Simulation summary

With MACE-MPA-0 (machine-learned potential), we obtain for Al<sub>5</sub>Sb<sub>3</sub>PAs (P1, no. 1) a VRH shear modulus G of 29.88 GPa, a Young's modulus E in the Hill approximation of 77.12 GPa, a highest Γ-point phonon frequency of the simulation cell of 366.6 cm-1 and a mixing energy relative to Al<sub>5</sub>P<sub>4</sub>As and Al<sub>5</sub>Sb<sub>4</sub>As in the I-4 structure of 21.10 meV atom⁻¹. With PBE, we obtain for a Zn substitutional in face-centered cubic Ir (1 out of 27) a cell parameter a of 3.871 angstrom, an average distance from the dopant site to its 12 nearest neighbors of 2.739 angstrom and a relative change in volume per atom of -0.075 %. Calculations on O substituting for N (site 3 of 3) in Sc4AlN5 (R-3m) (1 in 20) with PBEsol yield a cell parameter a of 3.104 angstrom, a cell length c of 37.89 angstrom, an average distance from the dopant site to its 6 nearest neighbors of 2.241 angstrom and a relative change in volume per atom of -0.357 %. Calculations on a LiNO2(100) slab (Imm2) (film 9.9 angstroms in thickness) with SevenNet-l3i5 (machine-learned potential) yield a surface energy γ of 0.04 J/m^2. With PBEsol, we obtain for the (11-20) surface of Al2CS (R3m) (6.9 Å film) an electron affinity of 3.81 eV. In experiments on InI (Cmcm), the volume is 37.20 Å³/atom (diffraction). Calculations on InI (Cmcm) with PBE yield an average volume per atom of 39.7 Å^3/atom. Calculations on In<sub>4</sub>PSb<sub>2</sub>As (Pm, no. 6) with PBE yield an average volume per atom of 32.3 Å^3/atom. Calculations on InGaAsSb (Pmm2, no. 25) with PBEsol yield an average volume per atom of 28.3 Å^3/atom. With r2SCAN, we obtain for In<sub>3</sub>GaN<sub>3</sub>As (P3m1, no. 156) a cell parameter a of 3.612 angstrom and a cell length c of 12.15 angstrom. With GLLB-SC, we obtain for PdPtSe<sub>2</sub>S<sub>2</sub> (P-1, no. 2) a computed energy gap of 0.80 eV. Calculations on PtSeTe (P3m1) with PBEsol yield an average volume per atom of 21.7 Å^3/atom. Calculations on cubic perovskite CsPbI<sub>3</sub> with GW (G0W0 from PBE) yield a computed energy gap of 2.07 eV.